First-principles data

Calculations on trigonal CN₂Nb₂Ta in P3̄m1, #164 with MACE-MPA-0 (machine-learned potential) yield an arithmetic mean of the Voigt and Reuss shear moduli of 86.40 GPa, a modulus of elasticity (Hill average) of 238.7 GPa, an elastic stiffness c11 of 447.6 GPa, an elastic stiffness c12 of 271.8 GPa, an elastic stiffness c13 of 285.4 GPa and an elastic stiffness c33 of 441.0 GPa.

With r2SCAN, we obtain for triclinic AlAs₂BGaP in P1, #1 (ordered P1 structure with 50% unlike-atom pairs) an energy per atom referenced to the C2 atomic arrangement of -0.560 meV atom⁻¹.

Calculations on trigonal Mg₂NbO₃ in P3̄m1, #164 (keeping the Mg₂VO₃ lattice) with rSCAN yield a DOS near EF (about ±0.2 eV) of 0.151 states/eV per atom.

With HSE06+D3(BJ), we obtain for monoclinic C₂H₅N₃O₃ in Cc, #9 (at 3 GPa) (remark: doubtful) a hole eff. mass (directional harmonic avg.) of 3.524 m_0.

Calculations on tetragonal SnV₂ in I4/mmm, #139 (+4.5% (001) biaxial strain) with r2SCAN yield a strain along the (001) plane normal of -4.194 %.

With PBEsol, we obtain for AgAlS2 in Pna21 (+3% uniaxial strain along [001]) a theoretical band gap of 1.8 eV. In the lab, unstrained AgAlS2 (I-42d) shows a band gap of 3.13 eV (single crystal, room-temperature gap).

With PBEsol+SOC, we obtain for tetragonal Mn₂SSe in I4₁/amd, #141 (remark: not the ground state) a DOS near EF (about ±0.2 eV) of 0.462 states/eV per atom, a maximum spin magnetic moment on a single atom of 4.247 μB and a largest magnitude of the atomic orbital moment μL of 0.012 μB.

With PBEsol, we obtain for tetragonal Cu₄Si in I4/m, #87 (under uniaxial strain of +0.5% in the [110] direction) a V/N of 11 Å^3/atom.

Calculations on monoclinic LiNb₁₃O₃₃ in C2/m, #12 (+1.5% [100]/[010] shear strain) with r2SCAN+D3(BJ) (remark: doubtful: the cells may differ in a second way, such as a distortion that only some of them made, so their differences needn't come from the stated change) yield a theoretical band gap of 2.3 eV.

With BEEF-vdW, we obtain for monoclinic C₂Si₅Sn₃ in Cm, #8 (under uniaxial strain of +2% in the [010] direction) a theoretical band gap of 0.0 eV.

Calculations on Cu in Im-3m (at 2 GPa) with HSE06 yield a V/N of 12 Å^3/atom. When Cu (Fm-3m) at ambient pressure is measured, the volume is 11.83 Å³/atom (diffraction).

With Stillinger-Weber (force field), we obtain for orthorhombic Cd₂Hg₂SeTe₃ in Ima2, #46 a V/N of 32 Å^3/atom.